First-principles data

At the r2SCAN+D3(BJ) level, chalcopyrite copper gallium telluride shows a calculated largest spacing between adjacent energy levels near the Fermi level of 0.815 eV and a calculated ε(lowest unoccupied) − ε(highest occupied) of 0.815 eV. Experiment gives CuGaTe2 (I-42d) a band gap of 1.24 eV (chalcopyrite).
According to r2SCAN meta-GGA, a neutral O vacancy in InIr2O6 in #162 (27-site supercell, all Δμ = 0 relative to the elemental phases) has a defect formation energy of 3.16 eV.
According to HSE06 hybrid DFT, neutral As on the Pd site (site 3 of 3) in As3La2Pd4Te in #115 (30 atoms/cell) has a N(E) within ~0.4 eV of EF of 0.351 states/eV per atom.
According to PBEsol+D3, the (1 1 0) face of full-Heusler AuBa2Sb (11.5 Å thick layer) (remark: doubtful: it includes the strain energy of another functional's geometry) has an E_surf of 0.72 J/m2.
At the r2SCAN meta-GGA level, Fe5Ga3 in #65 shows a unit-cell edge length a of 7.447 Å, a lattice constant b of 7.646 Å and a c of 3.563 Å.
At the HISS level, HfTaGa in Ima2 shows a calculated band gap of 0.00 eV.
At the DFT (PBEsol) level, the (0 0 1) face of Ca2F8Rh in #12 (12.7 Å thick layer) shows a N(E) within ~0.2 eV of EF of 0.567 states/eV per atom and a largest single-site spin moment (m_max) of 0.600 Bohr magnetons.
According to PBEsol+SOC, CsHgNdSe3 in #63 (remark: doubtful) has a largest single-site spin moment (m_max) of 2.920 Bohr magnetons and a magnitude of the largest atomic orbital magnetic moment of 1.957 Bohr magnetons.
At the DFT (PBEsol) level, Al2S3 in R-3c shows a single-crystal elastic constant C44 of 51.86 GPa, a Poisson's ratio (Voigt–Reuss–Hill average) of 0.269, a vL (polycrystal) of 7.800 km s⁻¹, a polycrystalline shear wave velocity of 4.386 km s⁻¹ and a Debye temperature (elastic) of 564.2 K.
At the DFT (PBEsol) level, a neutral interstitial H atom in In2NSc6 in #225 (36-site supercell, all Δμ = 0 relative to the elemental phases) shows a defect formation energy of -0.84 eV.
At the DFT-LDA level, a neutral Sc vacancy (16-fold site) in Sc3Cu2Al7 in C2/m (36-atom cell, from the pure elements) (remark: doubtful: it includes the strain energy of another functional's geometry) shows a defect formation energy of 3.00 eV.
According to optB88-vdW, the (10-10) face of IrRu in #164 (9.4 Å thick layer) has a work function of 5.50 eV.
According to WC, the (100) surface of Ta2NbSi2 in P4/mbm (13.4 Å film) has a N(E) within ~0.2 eV of EF of 0.600 states/eV per atom.
According to r2SCAN meta-GGA, neutral Pd on the Ge site in GeInPd4Pt in #123 (28 atoms/cell) has a N(E) within ~0.4 eV of EF of 0.620 states/eV per atom.
According to DFT (PBEsol), neutral Sn on the Zr site (4-fold site) in AuSn2Zr6 in #157 (27-site supercell, all Δμ = 0 relative to the elemental phases) has a defect formation energy of 0.04 eV.
At the WC level, Cu2FePt3 in #65 shows a magnetic moment per atom of 0.65 μ_B/atom.
At the r2SCAN+D3(BJ)-ATM level, La4Mg3Sc in #123 shows a N(E) within ~0.2 eV of EF of 1.079 states/eV per atom.
At the DFT (PBEsol) level, the (11-20) face of Co3FeNi3 in #160 (3.7 Å thick layer) shows a N(E) within ~0.2 eV of EF of 1.470 states/eV per atom, a spin polarisation in the vicinity of the Fermi level of -74.13 % and a largest single-site spin moment (m_max) of 2.894 Bohr magnetons.
At the DFT (PBEsol) level, the (0 0 1) face of CoGe2Y in #63 (4.1 Å thick layer) shows a N(E) within ~0.2 eV of EF of 0.790 states/eV per atom.
At the r2SCAN meta-GGA level, Ba3In2P4 in #12 shows a ⟨dNN⟩ for P of 2.585 Å.
According to r2SCAN+D3(BJ)-ATM, the (0 1 0) face of Ge3La3Pd in #44 (10.8 Å thick layer) has a work function of 3.53 eV.
According to r2SCAN meta-GGA, a (0001) film of Ba2NiF6 (about 9 Å thick (on the ordered crystal's own axes)) has an electron affinity of 0.95 eV.
According to HISS, CoFe3Pd4 in #139 (remark: doubtful: the run may have ended in a false, metastable or unconverged electronic or spin state) has a magnetic moment per atom of 1.68 μ_B/atom.
At the r2SCAN meta-GGA level, a neutral Nb vacancy (site 1 of 2) in α-niobium dioxide in #88 (48 atoms/cell) shows an average outward displacement of the defect's nearest neighbors of 0.179 Å and a largest displacement of a host atom of 0.441 Å.
According to PET-OMat-S (machine-learned potential), Sr5Pt2Sn in I4/mcm has a Hill-averaged shear modulus GH of 16.45 GPa, an aggregate Young's modulus Y (VRH) of 42.05 GPa, a single-crystal elastic constant C11 of 52.35 GPa, a single-crystal elastic constant C12 of 25.60 GPa, a single-crystal elastic constant C13 of 22.58 GPa and a single-crystal elastic constant C33 of 40.91 GPa.
At the HSE06 hybrid DFT level, neutral Te on the Hg site (next to 1 Se and 3 Te) in Cd4Hg2SeTe5 in #156 (36 atoms/cell) shows a calculated largest spacing between adjacent energy levels near the Fermi level of 0.729 eV and a calculated ε(lowest unoccupied) − ε(highest occupied) of 0.729 eV.
According to vdW-DF3-opt1, a La dopant on an Y site (3-fold site) in PTeY2 in #160 (1 of 14 replaced) (remark: doubtful: it includes the strain energy of another functional's geometry) has an energy of substitution of 0.22 eV.
According to DFT-LDA, U2N2Te in I4/mmm has an average volume per atom of 17.7 A^3/atom. In experiments on it, the volume is 19.80 Å³/atom (diffraction).
According to vdW-DF, InTi5 in #38 (remark: doubtful: it includes the strain energy of another functional's geometry) has a heat of formation of 0.02 eV per atom.
According to r2SCAN meta-GGA, a Hg dopant on an In site (9-fold site) in In3Sr2 in #12 (1 of 18 replaced) has a N(E) within ~0.4 eV of EF of 0.682 states/eV per atom.
At the DFT (PBEsol) level, neutral Pb on the Te site (next to 3 Pb and 3 Sn) in CdPb2SnTe4 in #160 (32-site supercell, all Δμ = 0 relative to the elemental phases) shows a defect formation energy of 1.62 eV.
At the r2SCANh level, rock-salt CaSe in Fm-3m shows an average volume per atom of 26.2 A^3/atom.